Computed values

TmS in Fm-3m / SOGGA (remark: doubtful: the average over energy may be far from the value at the Fermi level itself, and can even change the other way) / average DOS within approximately ±0.2 eV of the Fermi level: 4.325 states/eV per atom
antifluorite dimagnesium carbide, Se on the Mg site, doped with 2.5% selenium / DD-r²SCANH / theoretical largest gap near E_F: 1.493 eV / theoretical energy gap between occupied and unoccupied states: 1.493 eV
Fe5Si3 in P63/mcm / DFT-r2SCAN / average DOS within approximately ±0.4 eV of the Fermi level: 0.683 states/eV per atom / spin polarization P close to the Fermi level: -57.22 % / maximum site-projected spin moment: 2.154 Bohr magnetons [experimental value: ordered moment 1.05 μB (Mn5Si3 type, for Fe, one of two inequivalent Fe sites)]
cesium diuranate in C2/m, neutral O-site vacancy (4-fold site), 33-atom supercell / AM05+U / total spin moment per cell: 2 Bohr magnetons / maximum site-projected spin moment: 1.126 Bohr magnetons
Cd4SeSPo2 in I-4 / DFT-PBEsol / Hill shear modulus: 13.08 GPa / polycrystalline Young's modulus (Hill): 35.76 GPa / maximum phonon frequency at Γ (simulation cell): 255.5 cm^-1 / formation energy referenced to the I-42d phases of Cd2SPo and Cd2SePo: 0.516 meV atom⁻¹ / Poisson's ratio from the Hill-averaged bulk and shear moduli: 0.367 / longitudinal wave velocity of the polycrystalline aggregate: 3.103 km/s
YNiAl5 in P4/mmm, Hf substituting for Y, 1 in 4 / optB88-vdW / average DOS within approximately ±0.4 eV of the Fermi level: 0.326 states/eV per atom
ScRh3B4 in P63/m / MS0 / average DOS within approximately ±0.4 eV of the Fermi level: 0.173 states/eV per atom
Cu in R-3m / rev-vdW-DF2 / theoretical band gap E_g: 0.00 eV [experimental value: Cu (Fm-3m): band gap 0 eV (a metal, no gap)]
Ti4CuGa5(101) surface in P4/m, film thickness 13.1 Å / DFT-r2SCAN / workfunction: 3.88 eV
LaAg2AlIn in P4/mmm / vdW-DF3-opt1 / heat of formation: -0.35 eV per atom
Ta5V2C7 in R-3m, N on the C site (site 3 of 4), doped with 4.76% nitrogen / r²SCAN+SOC / average DOS within approximately ±0.4 eV of the Fermi level: 0.380 states/eV per atom
CsHO(100) surface in Pnma, film thickness 4.4 Å / DFT-HSE06 / surface energy γ: 0.13 J/m^2
Zn2TaN3 in Cmc21 / DFT-r2SCAN / heat of formation: -0.69 eV per atom
ordered InAs0.4Sb0.6(010) surface in Cm, film thickness 6.7 Å / DFT (LDA) / electron affinity (EA): 4.57 eV
Rh4Co(110) surface in I4/m, film thickness 8.3 Å / vdW-DF-C09 (remark: doubtful: it includes the strain energy of another functional's geometry) / surface energy γ: 3.35 J/m^2
NiAu2Zn, (110)-oriented film, ~8 Å thick / WC / average DOS within approximately ±0.2 eV of the Fermi level: 0.485 states/eV per atom
CdZn2S3 in Cm, neutral Cd-site vacancy (site 1 of 2), vs. pure elements, 36 atoms/cell / DFT-HSE06 (remark: doubtful: it includes the strain energy of another functional's geometry) / defect formation enthalpy ΔH_f: 4.96 eV
LaPbSbO6(11-20) surface in P312, film thickness 5.5 Å / DFT-HSE06 / ionization potential: 7.77 eV
Ag2B2SSe3 in C2, (100) surface, 4.5 Å film / DFT-PBEsol / surface energy γ: 0.72 J/m^2
HfZr2 in P6/mmm, neutral Zr-on-Hf antisite, 36-atom cell / N12 / average DOS within approximately ±0.4 eV of the Fermi level: 0.923 states/eV per atom
Pt2Au19Cu14 in P1, short dopant–dopant distance / DFT (LDA) / average DOS within approximately ±0.4 eV of the Fermi level: 0.297 states/eV per atom
ZnInGeN3 in P21 / DFT-HSE06 / theoretical largest gap near E_F: 2.129 eV / theoretical energy gap between occupied and unoccupied states: 2.129 eV
SrCuRhSb2(100) surface in P4/nmm, film thickness 9.1 Å / DFT-PBEsol / workfunction: 4.01 eV
MgScAu2, (110)-oriented film, thickness ~9 Å, Cu replacing the outermost Au atoms / mBEEF / workfunction: 3.60 eV
ScBiSe(110) surface in P4/nmm, film thickness 10.8 Å / TM / average DOS within approximately ±0.2 eV of the Fermi level: 0.501 states/eV per atom
CsPbTlCl6 in P312 / DFT-HSE06 / theoretical band gap E_g: 3.21 eV
BaSrYTaO6 in I-4 / DFT-PBEsol (remark: doubtful: the cell and its end members may not have kept one structure) / formation energy referenced to the I4/m phases of Ba2YTaO6 and Sr2YTaO6: 4.080 meV atom⁻¹
CaY2Al9 in R-3m, W on the Ca site, site fraction 1/4 / DFT-r2SCAN / a-axis length: 5.526 angstrom / lattice constant c: 26.76 angstrom / relative change in volume per atom: -0.753 %
VIr2Zn(110) surface in P4/mmm, film thickness 9.9 Å / HSEsol / theoretical band gap E_g: 0.00 eV
Hf3Ta2NbC6 in P-3m1, Ti on the Hf site (site 2 of 2), site fraction 1/9 / DFT-PBEsol / substitution energy E_sub: 0.30 eV
CsCuSe4 in P212121 / DFT-HSE06 / theoretical largest gap near E_F: 1.474 eV / theoretical energy gap between occupied and unoccupied states: 1.474 eV
CaMgYZn in F-43m / OFR2 / average DOS within approximately ±0.4 eV of the Fermi level: 0.710 states/eV per atom